[GGA-PBE] LiCsTeO₄(100) surface (I4̄), thickness t = 12.1 Å: ionization energy = 6.65 eV
[GGA-PBEsol] KLi2PS4 (I-42m), (100) surface, 16.3 Å film: ionization energy = 5.65 eV
[r²SCAN+rVV10] GeSb₂Se₄, 2D sheet (remark: doubtful): ionization energy = 4.95 eV
[GGA-PBE] AlInPAs(112̄0) surface (P3m1), thickness t = 10.3 Å: ionization energy = 5.22 eV
[GGA-PBEsol] Zn₂BeS₃(112̄0) surface (P3m1), thickness t = 7.3 Å: ionization energy = 6.22 eV
[AM05] titanium dioxide(001) surface (Pnma), thickness t = 18.1 Å: ionization energy = 6.20 eV; vs experiment: TiO2 (P42/mnm): ionisation energy = 7.36 eV (single crystal, (001) face, photoelectron spectroscopy)
[HSE06@PBE] wurtzite AlAs (P63mc), (11-20) surface, 10.0 Å film: ionization energy = 5.85 eV; vs experiment: AlAs (F-43m): ionisation energy = 6 eV
[vdW-DF2] silicon diphosphide (Pbam), 2D sheet, 1L: ionization energy = 5.53 eV
[HSEsol] ordered Mg₀.₂₅Zn₀.₇₅O(112̄0) surface (R3m), thickness t = 6.5 Å: ionization energy = 6.98 eV
[GGA-PBEsol] TiSnS4 (Imma), (110) surface, 7.6 Å film: ionization energy = 6.24 eV
[DFT-LDA] hafnon (hafnium silicate), (110) slab, thickness t = 9.3 Å: ionization energy = 8.07 eV
[GGA-PBE] molybdenum sulfide selenide, 2D sheet (remark: doubtful): ionization energy = 5.70 eV
[DFT-LDA] indium monosulfide (C2/m), 2D sheet, 1L: ionization energy = 5.97 eV
[HSE06@PBE] orthorhombic cadmium stannate(010) surface, thickness t = 14.9 Å: ionization energy = 7.14 eV
[DFT-LDA] potassium tetrafluorogallate(100) surface (I4̄m2), thickness t = 11.2 Å: ionization energy = 8.95 eV
[HSE06@PBE] BiYI₆ (R3), 2D sheet, 1L: ionization energy = 7.07 eV
[HSE06@PBE] 1T-hafnium disulfide, 2D sheet, thickness of 2 layers: ionization energy = 6.87 eV
[r²SCAN] Ga₃InTe₂SeS, 2D sheet (remark: doubtful): ionization energy = 5.56 eV
[HSE] Sn3GeO4, sheet (remark: doubtful): ionization energy = 5.92 eV
[GGA-PBEsol] rutile tin dioxide(001) surface, thickness t = 4.8 Å: ionization energy = 6.25 eV; vs experiment: SnO2 (P42/mnm): ionisation energy = 8.6 eV
[rVV10] Ga2TeSe (R3m), sheet, 3 layers (remark: doubtful): ionization energy = 4.64 eV
[TPSS] GeSb₂Se₂Te₂ (R3m), 2D sheet, 1L (remark: doubtful): ionization energy = 4.65 eV
[optB86b-vdW] tungsten sulfoselenide (C2/m), 2D sheet, 1L: ionization energy = 5.50 eV
[GGA-PBEsol] copper indium diselenide(112̄0) surface (P3m1), thickness t = 4.1 Å: ionization energy = 5.05 eV; vs experiment: CuInSe2 (I-42d): ionisation energy = 5.65 eV (single crystal, (011) face, photoelectron spectroscopy)
[GGA-PBE] beta-silicon carbide(110) surface, 7.8-Å-thick slab passivated with hydrogen: ionization energy = 5.11 eV
[GGA-PBEsol] indium phosphide(110) surface, thickness t = 4.2 Å: ionization energy = 5.39 eV; vs experiment: ionisation energy = 5.69 eV (zincblende, (110) face, 300 K, photoemission)
[rev-vdW-DF2] Sc2GaN3 (P-3m1), (10-10) surface, 5.4 Å film: ionization energy = 5.44 eV
[GGA-PBEsol] thorium titanate(010) surface (C2/m), thickness t = 7.6 Å: ionization energy = 6.43 eV
[PW91] rock-salt ScN (Fm-3m), (001) surface, 8.9 Å film: ionization energy = 3.52 eV
[GGA-PBE] B1 aluminum nitride(001) surface, thickness t = 8.1 Å: ionization energy = 4.85 eV; vs experiment: AlN (P63mc): ionisation energy = 9.5 eV (air-exposed epitaxial film, unchanged after sputter and anneal, synchrotron ARUPS)
[PBE0@PBE] CdSe, (10-10) film, about 15 Å thick, with Te for the outermost Se: ionization energy = 5.91 eV
[DFT-LDA] In3P2As (P3m1), (11-20) surface, 6.3 Å film: ionization energy = 5.28 eV